Calculated properties

compound; space group; system; theory; remark; result; measured
Ba₁₅F₂₄MnO₄; Cm, #8; -; PBE0; the magnetic order is undecided; net moment 0.11 μB per atom; -
Li₂O₆TeZr; R3, #146; -; r²SCAN; -; net moment 0.00 μB per atom; -
La3InO6; Cmc21; -; r²SCAN (on a learned potential's structures, which DFT didn't relax again where its forces were small, with any size correction from that potential's own relaxations); here with no correction for the supercell's size; migration barrier for interstitial H along the easiest path 0.367 eV; -
CaRuSn₂; Cmcm, #63; (0 1 0) facet; learned potential, on a structure that it relaxed and DFT didn't; -; adsorption energy of CO by a learned potential, on a structure that it relaxed and DFT didn't -1.54 eV; -
CuGeSbTe; R3m, #160; -; r²SCAN+rVV10; -; energy of formation -0.02 eV per atom; -
Sr7Ag3; P63mc; -; r²SCAN; -; volume 40.7 Å³ per atom; -
AuCV₂; P6₃/mmc, #194; (0001) facet; r²SCAN; -; surface energy 1.86 J/m²; -
InPtSr; Pnma, #62; -; r²SCAN; -; "density 8.98 g/cm³; energy above competing phases -16 meV/atom; cohesive energy 4.17 eV/atom; states at Fermi level 0.48 per eV per atom"; -
La₃MgN; Pm3̄m, #221; (2 1 0) facet; GGA-PBEsol; -; surface energy 0.96 J/m²; -
Heusler GeLiNi₂; -; -; RPA on RPBE's orbitals, for r²SCAN's lowest face; -; surface energy by the RPA 1.34 J/m²; -
Fe₃Ge₂Sn; P6/mmm, #191; -; r²SCAN; -; energy of the cheapest swap of two unlike atoms 0.22 eV; -
CsYHgSe3; Cmcm; -; r²SCAN+rVV10; -; volume 30.9 Å³ per atom; volume = 30.65 Å³/atom (153 K, diffraction)
Mg8ZrSn7As16; I-4; -; HSEsol; -; calculated band gap 1.54 eV; -
Ca3Mg2Cu2P4; P-3m1; interstitial Ga; a hydrogen-like model (on r²SCAN's band mass); a hydrogen-like estimate; "defect's donor level, below the conduction-band bottom 0.03 eV; defect's deepest level, from the nearer band edge 0.03 eV"; -
Ba₃CrO₅; I4/mcm, #140; -; HSE06; -; calculated band gap 3.21 eV; -
CaNi₃Zn₂; Cmmm, #65; -; r²SCAN; -; "shear modulus 57 GPa; Young's modulus 146 GPa"; -